r2SCAN+D3(BJ) predicts that SrSiAs2 (I-42d) (remark: doubtful) has an average electronic part of the relative permittivity of 9.529 and a static refractive index n(0) averaged over directions of 3.087.
LAK predicts that PdPt5 (P4/mmm) has a heat of formation of 0.0 eV atom⁻¹.
PET-OMAD-S (machine-learned potential) gives SnGa3Ba (I4mm) a lowest optical phonon frequency at Γ (imaginary shown as negative) of 38.33 1/cm.
When RbBe2F5 (P1) is measured, the volume is 14.31 Å³/atom (diffraction). DFT-PBEsol gives RbBe2F5 (C2) a mean atomic volume of 14 Å³/atom.
In the lab, unstrained GeSe (orthorhombic layered, Pnma) shows a smallest direct gap of 1.21 eV (300 K, photoreflectance). rVV10 predicts that alpha-GeSe (Pnma) (-0.5% biaxial strain in the (001) plane) has a calculated direct band gap of 0.966 eV.
MACE-MPA-0 (machine-learned potential) predicts that orthorhombic SnCd2O4 ((100) plane strained biaxially by +2.4%) has a ΔE vs. the undeformed cell of 9.667 meV/atom and a mean in-plane normal stress in the tension-positive convention of 4.723 GPa.
HSEsol predicts that IrNiSi2 (Pmm2) has a near-Fermi-level density of states (DOS, window half-width ≈ 0.2 eV) of 0.206 states/eV per atom and a mean Fermi velocity ⟨vF⟩ of 7.131 10⁵ m/s.
In experiments on unstrained KN3 (I4/mcm), the electronic permittivity is 2.3. DFT-PBEsol gives tetragonal KN3 (-2% uniaxial strain parallel to [100]) a lowest optical phonon frequency at Γ (imaginary shown as negative) of 94.48 1/cm, an average electronic part of the relative permittivity of 2.615 and a static refractive index n(0) averaged over directions of 1.617.
DFT (LDA) predicts that TaRuCoZn (F-43m) has a near-Fermi-level density of states (DOS, window half-width ≈ 0.2 eV) of 0.163 states/eV per atom and a mean Fermi velocity ⟨vF⟩ of 3.786 10⁵ m/s.
r2SCAN+D3(BJ)-ATM gives Zn2GeTe4 (I-42m) (remark: doubtful: it includes the strain energy of another functional's geometry) a heat of formation of -0.3 eV atom⁻¹.
hybrid DFT (HSE06) gives MoNbVP3 (R3) ((0001) plane strained biaxially by -1.6%) a mean atomic volume of 14 Å³/atom.
DFT (r2SCAN) gives RhW3 (Immm) (with the lattice vectors of W3Ag) a near-Fermi-level density of states (DOS, window half-width ≈ 0.2 eV) of 0.916 states/eV per atom, a mean Fermi velocity ⟨vF⟩ of 3.493 10⁵ m/s, a direction-averaged Drude plasma frequency of 5.020 eV and a direction-averaged resistivity scaling figure of merit (ρ0λ) of 8.665 10⁻¹⁶ Ω m².
PET-OMat-S (machine-learned potential) gives Cr2MoRh9 (P-3m1) (remark: without LO-TO splitting) a highest phonon wavenumber at q = 0 (without LO–TO splitting) of 245 1/cm.
DFT-PBEsol predicts that ScHfTaO6 (P42nm) (+3% uniaxial strain along [100]) has an εs of 34.
PET-MAD-S 1.6 (machine-learned potential) gives Zn2SnTl2Te4 (C2/m) a lowest optical phonon frequency at Γ (imaginary shown as negative) of 24.45 1/cm.
In experiments on MgSr2H6 (P-3m1), a = 5.561, c = 4.171 Å (293 K, powder diffraction). hybrid DFT (HSE06) predicts that MgSr2H6 (P-3m1) has an a of 5.467 Å, a unit cell dimension c of 4.189 Å, a volumetric mass density of 3.149 g/cm^3 and a mean nearest-neighbor separation of 2.081 Å.